First-principles data

HSEsol run on 3C-Ag, -1.5% biaxial strain in the (111) plane finished: theoretical VBM–CBM gap = 0.00 eV; vs experiment: unstrained Ag (Fm-3m): band gap 0 eV (a metal, no gap)
r²SCAN+rVV10 run on trigonal ordered SnW0.5Mo0.5Te4 in #156 finished: mean atomic volume = 28.3 Å^3/atom
DFT (LDA) run on orthorhombic ordered In0.5Al0.5P0.75As0.25 in #35 finished: frequency of the highest optical mode at Γ in the computed cell = 413.6 cm-1
optB88-vdW run on CrB-type YGe in #63, -1.2% uniaxial strain along [100] finished: minimum optical phonon frequency ω_min at the Γ point (imaginary modes negative) = 91.79 cm-1
DFT (LDA) run on hexagonal Li1 N1 O1 Zr1 in #187 (remark: without LO-TO splitting) finished: ω_max(Γ) = 591 cm-1
DFT-PBEsol run on LaBi2 in Pnma finished: bulk modulus = 55 GPa
DFT-PBEsol run on tetragonal Al1 Ca1 N3 Sr2 in #123 finished: mean atomic volume = 18.0 Å^3/atom
WC run on Hf2CrRh in P4/mmm finished: DOS near EF (about ±0.2 eV) = 0.664 states/eV per atom, mean magnitude of the group velocity on the Fermi surface = 3.360 10⁵ m/s, spin polarisation near the Fermi level = -53.71 %, maximum local spin moment = 1.239 Bohr magnetons